Simulation summary

Task: estimate the PBE+D3(BJ) result for ScCuO₂ (P4/mmm).
Answer: density of states within about 0.2 eV of the Fermi energy 0.303 states/eV per atom and Fermi-surface average of vF 5.169 10⁵ m/s

Task: estimate the DFT (PBEsol) result for NiSe (P42/mmc) (+1.5% uniaxial strain along [001]) (remark: doubtful: the average over energy may be far from the value at the Fermi level itself, and can even change the other way).
Answer: density of states within about 0.2 eV of the Fermi energy 0.619 states/eV per atom

Task: estimate the rSCAN result for Al₂Ga₂N₃Sb (Pm) (remark: doubtful: it includes the strain energy of another functional's geometry).
Answer: ΔHf -0.69 eV/atom

Q: What does DFT (PBE) give for MnGeO₄ (Cmmm) (shear strain of +1.5% between the [001] and [010] directions)?
A: The ⟨dNN⟩ is 1.889 Å, the shortest O nearest-neighbour distance is 1.885 Å and the largest O–ligand distance in the first coordination shell is 1.953 Å.

Task: estimate the MACE-MPA-0 (machine-learned potential) result for a sheet of HfZrS4 (+0.8% uniaxial strain along a shortest lattice vector).
Answer: strain energy 0.564 meV atom⁻¹ and σ2D (uniaxial, tensile positive) 0.576 N/m

Q: What does PET-OMat-S+D3(BJ) (machine-learned potential) give for ordered GaSe₀.₅S₀.₅ (R3m) (pressurized to 6 GPa)?
A: The volume is 20.2 Å^3/atom.

Task: estimate the HSE06@PBE result for a sheet of SnS2 (-1.6% uniaxial strain along a shortest lattice vector).
Answer: calculated VBM–CBM gap 2.25 eV

Q: What does PET-OMAD-S (machine-learned potential) give for PbGeSTe (Pmmn) (remark: without LO-TO splitting)?
A: The highest Γ-point phonon frequency is 172 cm-1.

Task: estimate the EAM (force field) result for Cu (biaxial ε∥ = +3%, (110) plane).
Answer: strain energy 16.62 meV atom⁻¹ and half-trace of the in-plane stress tensor (compression negative) 7.272 GPa

Q: What does DFT (PBE) give for AlGaIn₂Sb₄ (Fmm2)?
A: The volume is 33.2 Å^3/atom.

Q: What does PET-OMat-S (machine-learned potential) give for Cu7GeSi (P3m1)?
A: The ΔHf is 0.00 eV/atom.

Q: What does r2SCAN meta-GGA give for LiTlOS (P4/nmm) (cell parameters taken from LaLiOS) (remark: doubtful)?
A: The density of states within about 0.2 eV of the Fermi energy is 0.060 states/eV per atom.

Measurements on NiO (Fm-3m) find a volume of 9.12 Å³/atom (diffraction).
Task: estimate the r2SCAN meta-GGA result for bunsenite (NiO) (remark: doubtful).
Answer: volume 8.7 Å^3/atom

Q: What does SevenNet-0+D3(BJ) (machine-learned potential) give for CsCl-type RbCl (biaxial ε∥ = +3%, (111) plane)?
A: The strain energy is 4.687 meV atom⁻¹ and the half-trace of the in-plane stress tensor (compression negative) is 0.798 GPa.

Task: estimate the DFT (PBE) result for NiFe₃BaC (P6/mmm).
Answer: net spin moment 1.03 Bohr magnetons per atom

Q: What does r²SCAN+rVV10 give for SnPbSSe (Amm2)?
A: The CBM effective mass is 0.21 m0.

Task: estimate the HSEsol result for ordered Sc₀.₅In₀.₅N (R3̄m).
Answer: calculated VBM–CBM gap 3.05 eV

Q: What does SevenNet-l3i5 (machine-learned potential) give for HfCsBr₃ (P6₃/mmc) (remark: without LO-TO splitting)?
A: The highest Γ-point phonon frequency is 160 cm-1.

Task: estimate the DFT (PBEsol) result for a 2D form of BiInPBr (ε_biax = +4% in plane) (remark: doubtful).
Answer: electron affinity (EA) 5.07 eV

Q: What does DFT (PBEsol) give for OsNi2Si (Fm-3m)?
A: The volume is 11.7 Å^3/atom.

Q: What does r2SCAN meta-GGA give for antiperovskite GaFe₃C (remark: doubtful)?
A: The volume is 11.0 Å^3/atom.

Task: estimate the MACE-MPA-0 (machine-learned potential) result for Co₄PdSi₁₀ (I4/mmm).
Answer: bulk modulus B 176 GPa

Task: estimate the r2SCAN meta-GGA result for ordered Hf₀.₂Zr₀.₈O₂ (I4/m).
Answer: bulk modulus B 260 GPa

Q: What does PET-OMat-S (machine-learned potential) give for WSeO₆ (P2₁)?
A: The GH is 42.46 GPa, the Hill-averaged Young's modulus is 105.8 GPa, the VRH Poisson's ratio is 0.246, the longitudinal sound velocity vl (polycrystalline) is 4.793 km s⁻¹, the polycrystalline transverse sound velocity is 2.784 km s⁻¹ and the elastic Debye temperature θD is 385.3 K.

Q: What does PBE+D3(BJ) give for ScBiPI (P3m1)?
A: The ρ is 6.363 g/cm^3, the ⟨dNN⟩ is 2.860 Å, the length of lattice vector a is 3.856 Å, the cell length c is 25.04 Å and the average first-shell bond length around the Sc site is 2.849 Å.

Task: estimate the rSCAN result for Ba2TaOsO6 (P4/mmm).
Answer: density of states within about 0.2 eV of the Fermi energy 0.181 states/eV per atom and spin polarization near the Fermi level -59.25 %

Q: What does DFT-LDA give for Nb₃AsP₂ (Cm) (Cm chemical order, 25% hetero-pairs)?
A: The density of states within about 0.4 eV of the Fermi energy is 0.273 states/eV per atom.

Task: estimate the DFT-LDA result for B2 CsBr.
Answer: volume 35.2 Å^3/atom

Q: What does PBE+D2 give for Ga₆ZnSiN₈ (P4̄2m) (shear strain of +3.6% between the [110] and [001] directions)?
A: The calculated VBM–CBM gap is 1.68 eV.

Task: estimate the GFN1-xTB (tight binding) result for V₂Ti₂HfN₅ (R3̄m) (+1.6% strain along the [0001] axis, no transverse cell relaxation) (remark: doubtful: it relaxed to a cell whose proportions differ from the given one's by over 8%).
Answer: strain energy 3.158 meV atom⁻¹ and uniaxial tensile stress (negative in compression) 5.206 GPa

As measured, unstrained BaO2 (I4/mmm) has a static permittivity of 10.7 (298 K, at 2 MHz).
Task: estimate the DFT (PBEsol) result for tetragonal BaO₂ (I4/mmm) (biaxial ε∥ = +1.6%, (100) plane).
Answer: low-frequency dielectric constant 17.2

Task: estimate the DFT-LDA result for ordered Hg₀.₅Zn₀.₅S (P3m1) (+1.6% equibiaxial strain in (0001), other strain components zero) (remark: doubtful: the gap is so narrow that the bands may be crossed or inverted).
Answer: calculated minimum direct band gap 0.122 eV